AmBr2 (space group P21/c) was studied in r2SCAN, where its Debye temperature derived from elastic moduli equals 130.2 K.
Within PBEsol, tetragonal CeLi2In (space group P4/mmm) is found to have a Debye temperature derived from elastic moduli of 262.1 K.
Within r2SCAN, rhombohedral CsKInBi (space group R3m) is found to have a Debye temperature derived from elastic moduli of 96.70 K.
monoclinic HfWV2C4 (space group C2/m) was studied in PBEsol, where its Debye temperature derived from elastic moduli equals 663.8 K.
tetragonal Al2S3 (space group I4_1md) was studied in PBEsol, where its Debye temperature derived from elastic moduli equals 344.6 K.
Within r2SCAN, orthorhombic TiRuCoAl (space group Pmmm) is found to have a Debye temperature derived from elastic moduli of 582.5 K.
Within HSE06, hexagonal CrMoC2 (space group P-6m2) is found to have a Debye temperature derived from elastic moduli of 918.9 K.
orthorhombic BaCa2Pb (space group Cmcm) was studied in AM05, where its Debye temperature derived from elastic moduli equals 165.4 K.
Within r2SCAN, orthorhombic Ni4InSn2Sb (space group Pmm2) is found to have a Debye temperature derived from elastic moduli of 293.0 K.
tetragonal LiNbPt2 (space group P4/mmm) was studied in r2SCAN, where its Debye temperature derived from elastic moduli equals 320.2 K.
Within PBEsol, monoclinic NaTlIn2Cl4 (space group P2/m) is found to have a Debye temperature derived from elastic moduli of 143.4 K.
Within PBEsol, Y4Ru4Ga (space group C2/m) (on the lattice of Y4Co4Ga) is found to have a Debye temperature derived from elastic moduli of 283.7 K.
Within r2SCAN, SrSbO3 (space group C2/m) is found to have a Debye temperature derived from elastic moduli of 394.7 K.
Within PBEsol, In4P2NSb (space group Pmm2) is found to have a Debye temperature derived from elastic moduli of 256.6 K.
Within PBEsol, Al6PAs5 (space group R3) is found to have a Debye temperature derived from elastic moduli of 392.4 K.
monoclinic In8Pb2AsP3 (space group Pm) was studied in PBEsol, where its Debye temperature derived from elastic moduli equals 219.9 K.
tetragonal InZrN2 (space group P4/mmm) was studied in r2SCAN, where its Debye temperature derived from elastic moduli equals 473.9 K.
InAsO4 (space group C2221) was studied in r2SCAN, where its Debye temperature derived from elastic moduli equals 202.9 K.
orthorhombic Sr3As2 (space group Fdd2) was studied in PET-OMat-S (machine-learned potential), where its Debye temperature derived from elastic moduli equals 181.6 K.
Within SevenNet-l3i5 (machine-learned potential), orthorhombic Mg2ZrCu (space group Cmcm) is found to have a Debye temperature derived from elastic moduli of 267.6 K.
orthorhombic La3Pd4Cd4 (space group Immm) was studied in r2SCAN, where its Debye temperature derived from elastic moduli equals 173.6 K.
Within PBEsol, orthorhombic Pd6CuAl2 (space group Fmmm) is found to have a Debye temperature derived from elastic moduli of 349.4 K.
hexagonal LiI (space group P6_3/mmc) was studied in rev-vdW-DF2, where its Debye temperature derived from elastic moduli equals 194.5 K. In experiments on LiI (Fm-3m), the Debye temperature is 200.5 K (calorimetric, low-temperature heat capacity).
Within GAM, wurtzite-derived Mg2PN3 is found to have a Debye temperature derived from elastic moduli of 820.6 K.